Comparing methods with experiment: lattice constant a

### Pd5AlI2 (I4/mmm)
| source | value | notes |
|---|---|---|
| PBE+D3(BJ) | 4.009 Å | calculated |
| expt. | 4.034 Å | tetragonal van der Waals layered, single crystal, 101 K, single-crystal X-ray diffraction |

### CeNi2B2C (I4/mmm)
| source | value | notes |
|---|---|---|
| PBEsol | 3.591 Å | calculated |
| expt. | 3.637 Å | diffraction |

### rock-salt GeSe (Fm-3m)
| source | value | notes |
|---|---|---|
| r2SCAN | 5.617 Å | calculated |
| rVV10 | 5.737 Å | calculated |
| r²SCAN+rVV10 | 5.578 Å | calculated |
| PBEsol | 5.558 Å | calculated |
| rev-vdW-DF2 | 5.639 Å | calculated |
| PBE | 5.656 Å | calculated |
| LDA | 5.516 Å | calculated |
| expt. | 5.73 Å | high-temperature cubic B1 |

### 1T-RhTe2
| source | value | notes |
|---|---|---|
| rev-vdW-DF2 | 3.932 Å | calculated |
| PBE | 3.958 Å | calculated |
| PBEsol | 3.907 Å | calculated |
| PBE+D3(BJ) | 3.91 Å | calculated |
| rVV10 | 3.992 Å | calculated |
| expt. | 3.92 Å | CdI2 type, high-temperature form |